Computed values

Q: What does HSE give for BeCu2SiTe4 (space group I-42m, No. 121)?
A: The calculated minimum direct energy gap is 1.05 eV.

Task: estimate the r²SCAN result for RbS4Y3 (space group R-3m, No. 166).
Answer: crystallographic density D_x 4.15 g/cm^3, ΔE vs. competing phases 9 meV/atom, cohesive energy (E_coh) 5.32 eV atom⁻¹ and electronic DOS g(E_F) 0.33 per eV per atom

Task: estimate the r²SCAN result for the (11-23) surface of Sc5OsZn4 (space group R-3m).
Answer: γ_surf 1.65 J/m^2

Task: estimate the r²SCAN result for 1T-MoS2.
Answer: plasma frequency anisotropy ω_p,mid/ω_p,max along the principal axes 1, solar absorptivity of a planar surface 53 %, visible light transmittance of a film 10 nm thick 55 %, plasmonic quality factor −ε_1/ε_2 at 633 nm 0.04, R(633 nm) 42 % and reflectance difference between polarizations at 633 nm 29 points

Task: estimate the r²SCAN result for Al2O4Zn spinel (space group Fd-3m, No. 227).
Answer: calculated E_P at the smallest direct gap 8.39 eV

Task: estimate the r²SCAN result for NiPtSi2 (space group P21/m, No. 11).
Answer: cell volume per atom 13.5 Å3/atom

Q: What does r²SCAN+rVV10 give for Ag2CdGeTe4 (space group I-4)?
A: The κ_L along the highest-κ direction at 300 K (r2SCAN, BTE) is 0.84 W/mK.

Task: estimate the r²SCAN result for ScNiB4 (space group Pbam).
Answer: B_0 220 GPa

Task: estimate the r²SCAN result for MnNi6Zn (space group P4/mmm, No. 123).
Answer: cell volume per atom 11.1 Å3/atom

Q: What does r²SCAN+rVV10 give for HgGa4As4S (space group I-4)?
A: The cell volume per atom is 23.0 Å3/atom.

Q: What does r²SCAN give for In2O6SnZn (space group Ibca, No. 73)?
A: The crystallographic density D_x is 6.84 g/cm^3, the ΔE vs. competing phases is 30 meV/atom and the cohesive energy (E_coh) is 4.44 eV atom⁻¹.

Q: What does r²SCAN+rVV10 give for Cu2ZnSiSeS3 (space group Cm)?
A: The net spin moment is 0.00 Bohr magnetons per atom.

Task: estimate the r²SCAN+rVV10 result for sapphire (Al2O3).
Answer: B_0 260 GPa
Experimentally, it has a bulk modulus of 253 GPa (trigonal).

Task: estimate the r²SCAN+rVV10 result for chalcopyrite P2SiZn (space group I-42d, No. 122).
Answer: B_0 96 GPa
When P2SiZn (I-42d) is measured, the bulk modulus is 97.5 GPa (powder).

Task: estimate the DFT (r²SCAN) result for SrCu3Sn4O12 (space group Im-3) (start: r²SCAN).
Answer: band gap of the r2SCAN starting point for G0W0 1.69 eV

Task: estimate the r²SCAN+U result for GaGeMnO5 (space group Pnnm, No. 58).
Answer: largest atom-resolved magnetic moment 3.31 Bohr magnetons, magnetization 0.00 T and E(lowest non-FM order) − E(FM) -44 meV per magnetic atom